Calculated properties

| compound | symmetry | system | experiment | method | remark | result |
|---|---|---|---|---|---|---|
| trigonal ordered AlTe0.25Se0.5S0.25 | P3m1, No. 156 | - | - | PET-OMat-S+D3(BJ) (machine-learned potential) | - | shear modulus (VRH average) 17.72 GPa; modulus of elasticity (Hill average) 44.24 GPa; elastic stiffness c11 88.83 GPa; elastic stiffness c12 20.98 GPa; elastic stiffness c13 10.13 GPa; elastic stiffness c33 34.25 GPa |
| hexagonal AlBNP | P-6m2, No. 187 | - | - | HSE06@PBE | - | calculated smallest direct gap 0.787 eV |
| TaP | I41md | -0.8% uniaxial strain along [100] | - | r²SCAN | - | volume per atom 16 A^3/atom |
| monoclinic scandium yttrium aluminum nitride (Sc2YAlN4) | Cm, No. 8 | - | - | HSE | - | calculated energy band gap 1.5 eV |
| HfSnO4 | P21/c | +3% uniaxial strain along [001] | - | GGA-PBEsol | - | E(ε) − E(0) 5.763 meV atom⁻¹; uniaxial stress (tension positive) 5.159 GPa |
| tetragonal ordered PbZr0.5Ti0.5O3 | P4/mmm, No. 123 | - | - | DFT-LDA | - | hole conductivity effective mass (directional harmonic mean) 0.416 m_e |
| tetragonal ordered Sc0.5In0.25Al0.25N | P4/mmm, No. 123 | - | - | r²SCAN+SOC | - | shear modulus (VRH average) 143.3 GPa; modulus of elasticity (Hill average) 347.8 GPa; elastic stiffness c11 427.2 GPa; elastic stiffness c12 66.83 GPa; elastic stiffness c13 124.7 GPa |
| defect chalcopyrite Al2CdTe4 | - | +3% biaxial strain in the (001) plane | - | DFT-LDA | - | volume per atom 31 A^3/atom |
| cubic Li-Ca-Hg-Al compound LiCaHgAl | F-43m, No. 216 | - | - | revTPSS | - | calculated energy band gap 0.0 eV |
| In2Si2O7 | C2/m | -1.2% uniaxial strain along [100] | unstrained In2Si2O7 (C2/m): volume = 11.89 Å³/atom (300 K, diffraction) | GGA-PBEsol | - | volume per atom 12 A^3/atom |
| tetragonal lanthanum gold silicide (LaAu2Si2) | I4/mmm, No. 139 | - | - | MS2 | - | average DOS within approximately ±0.2 eV of the Fermi level 0.262 states/eV per atom |
| monoclinic ordered Cd0.25Zn0.75S0.75Se0.25 | Pm, No. 6 | - | - | Stillinger-Weber (force field) | - | minimum optical phonon frequency ω_min at the Γ point (imaginary modes negative) 84.92 cm^-1 |
| cubic molybdenum arsenide (MoAs2) | Pa-3, No. 205 | - | - | LAK | - | net spin moment 0.7 Bohr magnetons per atom |
| orthorhombic tantalum tungsten oxide (TaWO4) | Cmmm, No. 65 | - | - | GGA-PBE | doubtful: it includes the strain energy of another functional's geometry | formation energy -2.2 eV per atom |
| Ga3AlO6 | Cm | +1.5% uniaxial strain along [001] | - | GGA-PBE | - | a-axis length 12.22 angstrom; unit-cell edge length b 3.041 angstrom; lattice parameter c 5.926 angstrom; theoretical density 5.175 g cm⁻³; mean nearest-neighbour (NN) spacing 1.881 angstrom; shortest O–neighbor distance in the first coordination shell 1.857 angstrom |
| SnSeTe | - | 2D sheet | - | PW91 | - | average DOS within approximately ±0.2 eV of the Fermi level 0.382 states/eV per atom |